wolframite-type TaScO4, (11-1)-oriented surface; DFT (r2SCAN); surface energy 1.15 J/m2
GaAuTe (P21/c), neutral Ga monovacancy, Ga-rich; DFT (r2SCAN); defect formation energy 2.59 eV
RbK3Se2O6 (P-3); G0W0 with the Bethe-Salpeter equation (from r²SCAN); energy of the lowest direct exciton by G0W0 and the Bethe-Salpeter equation 5.56 eV; calculated binding energy of the exciton that the optical gap counts 2.08 eV
pyrite-type MgSe2 (Pa-3); DFT (r2SCAN); electronic permittivity by r2SCAN 6.42
HgBeTe2 (I-42d); hybrid DFT (HSE06); calculated band gap 1.88 eV
Pd5Se4 (I4/m), (110) surface, slab: large; DFT (r2SCAN); adsorption energy of O by r2SCAN 1.97 eV; adsorption energy of OH by r2SCAN 1.20 eV; adsorption energy of O less that of OH by r2SCAN 0.77 eV
Tl2Te3 (C2/c); r²SCAN+rVV10; energy of formation -0.23 eV/atom; vs expt.: formation enthalpy = -90.2 kJ/mol (at 298 K, by electromotive force measurements)
WCdMg2O6 (P21), (10-1)-oriented surface; DFT (r2SCAN); surface energy 1.09 J/m2
SnSb2Te4 (R-3m); r²SCAN+rVV10; net moment 0.00 μB/atom
ordered ZnSe0.8S0.2 (R3m); hybrid DFT (HSE06); calculated least direct gap 2.46 eV; calculated band gap with spin-orbit coupling 2.32 eV; vs expt.: ZnSe0.8S0.2 (P63mc): band gap = 2.84 eV (nanostructure, UV-vis absorption edge)
orthorhombic GaLiSe2; hybrid DFT (HSE06); calculated least direct gap 3.21 eV; calculated band gap with spin-orbit coupling 3.09 eV; vs expt.: band gap = 3.65 eV (single crystal, 298 K), band gap = 3.66 eV (at 80 K, from the optical absorption edge, on a single crystal)
RhLaSi3 (I4mm), (100)-oriented surface; DFT (r2SCAN); work function 3.85 eV